Computed values

[VASP (PBEsol with hybrid band edges)] CdTe containing 10^16.5 Ag atoms/cm³, grown at 900 °C and anion richness 1 (0 = anion-poor, 1 = anion-rich) (remark: in holes, at the solubility limit): log10 of the doping limit per cm³ = 18.67
[GGA-PBEsol] GaIn3Sb4 (ε = −0.7%): energy above the binaries = 10.3 meV per atom
[r2SCAN+rVV10] LaEuSb in I4/mmm: formation energy = -1.08 eV/atom
[r²SCAN] LaCu2Si2 in I4/mmm, (112) slab: surface energy = 1.36 J/m2
[HSE] Ba5Nb2O10 in C222_1: calculated least direct gap = 4.34 eV
[r²SCAN] AcPdSi3 in I4mm: density = 7.18 g/cm³, energy above competing phases = -8 meV/atom, cohesive energy = 5.00 eV/atom, states at Fermi level = 0.23 per eV per atom
[PBEsol with the dimer method] Cd knocked out of GaSb at −1.5% strain: barrier against return = 0.179 eV
[r2SCAN+D4] CdGeI in P-3m1: formation energy = -0.30 eV/atom
[r2SCAN+rVV10] potassium fluoride in Fm-3m: formation energy = -2.97 eV/atom; vs experiment: formation enthalpy = -567 kJ/mol (298.15 K, National Bureau of Standards evaluated thermochemical data)
[r²SCAN] K3ThSbO6 in R-3c: volume = 17.6 Å³/atom
[DD-RSH-CAM with spin-orbit coupling] NaSbAsF7 in P1: calculated excess of the least direct gap over the band gap by DD-RSH-CAM = 0.27 eV
[r2SCAN+rVV10] CuInSeS in I2_12_12_1: volume = 22.5 Å³/atom